According to TM, tetragonal USbTe [P4/nmm, No. 129] has a magnetic moment of 0.9 μB/atom. In the lab, it shows a saturation moment per atom of 0.64 μB (5 K, spontaneous moment from easy-axis magnetisation).
At the DFT-PBEsol level, monoclinic Fe₃Ni [C2/m, No. 12] shows an E_form of 0.1 eV atom⁻¹.
According to DFT (LDA), tetragonal FeCo₄ZnGa₂ [P4/mmm, No. 123] has a c13 of 192.6 GPa, a c33 of 292.4 GPa, a c44 of 148.8 GPa, an ω_max(Γ) of the simulation cell of 311.7 cm⁻¹, a largest local magnetic moment (spin contribution) of 2.646 Bohr magnetons and an E_MAE (easy axis > 0) of 0.004 meV/atom.
At the DFT (LDA) level, tetragonal Co₂PtPdCu₂ [P4̄m2, No. 115] shows a magnetic moment of 0.7 μB/atom.
According to r2SCAN+rVV10, orthorhombic Zr₄In₂AlGa [Cmmm, No. 65] (1 + 1 superlattice) (remark: doubtful: it includes the strain energy of another functional's geometry) has an E_form of -0.5 eV atom⁻¹.
According to DFT-PBEsol, trigonal Ni₂Ga₂Al [P3̄m1, No. 164] has an average volume per atom of 13 Å^3/atom.
According to SG4, tetragonal MgP₂ [I4₁22, No. 98] has an average volume per atom of 21 Å^3/atom.
At the DFT (r2SCAN) level, orthorhombic TaAlSi [Pmn2₁, No. 31] (2 + 2 superlattice) shows an E_form of -0.2 eV atom⁻¹.
According to hybrid DFT (HSE06), orthorhombic ZrSn [Cmcm, No. 63] has a theoretical bandgap of 0.0 eV.
At the AM05 level, SrRhNiBiSb [Pma2] (2 + 2 superlattice) shows a density of states within about 0.4 eV of the Fermi energy of 0.626 states/eV per atom.
According to DFT (LDA), tetragonal LiBSe₂ [I4̄2d, No. 122] has an average volume per atom of 17 Å^3/atom.
According to DFT (r2SCAN), tetragonal LaCoGe₂Si [I4mm, No. 107] has an average volume per atom of 18 Å^3/atom.
According to hybrid DFT (HSE06), orthorhombic VWB₄ [Pmma, No. 51] (2 + 2 superlattice) has an E_form of -0.4 eV atom⁻¹.
According to SevenNet-l3i5 (machine-learned potential), Ti2Ir2SiGe [Pmn21] has an E_form of -0.9 eV atom⁻¹.
According to PBEsol+DMFT, Cs2MoI3Br3 [P3m1] (1 + 1 superlattice) has a maximum dynamically screened moment of a d shell in the paramagnetic state of 1.949 Bohr magnetons, a maximum equal-time d-shell moment of 2.411 Bohr magnetons and a mass enhancement factor of 2.858.
According to hybrid DFT (HSE06), tetragonal WPd₄ [I4/m, No. 87] (remark: doubtful: it includes the strain energy of another functional's geometry) has an E_form of -0.1 eV atom⁻¹.
At the DFT-PBEsol level, monoclinic Al₂Si₂SbP [Pc, No. 7] (2 + 2 superlattice) shows an E_form of -0.1 eV atom⁻¹.
According to r2SCAN+D4, orthorhombic InAu₂Sb [Amm2, No. 38] has a theoretical bandgap of 0.0 eV.
According to DFT-PBEsol, tetragonal LaYCo₂Bi₄ [P4/nmm, No. 129] (2 + 2 superlattice) has a theoretical bandgap of 0.0 eV.
At the DFT-PBEsol level, tetragonal ordered HgSe₀.₅S₀.₅ [P4̄m2, No. 115] (3 + 3 superlattice) shows an average volume per atom of 27 Å^3/atom.
According to HSE06+D3(BJ), a freestanding sheet of Ni₂AsSe₂ (two layers, turned 180°, Se over Se) has a density of states within about 0.2 eV of the Fermi energy of 0.283 states/eV per atom.
At the rVV10 level, a freestanding sheet of SnHgSe₂ (two layers, parallel, Se over Sn) shows an adhesion energy between the two layers of 0.361 J/m2.
According to rSCAN, In2H2SeS [P1] (1 + 1 superlattice) (remark: doubtful: it includes the strain energy of another functional's geometry) has an E_form of -0.5 eV atom⁻¹.
At the PET-OMat-S (machine-learned potential) level, tetragonal NbCrN [P4/nmm, No. 129] shows an E_form of -0.7 eV atom⁻¹.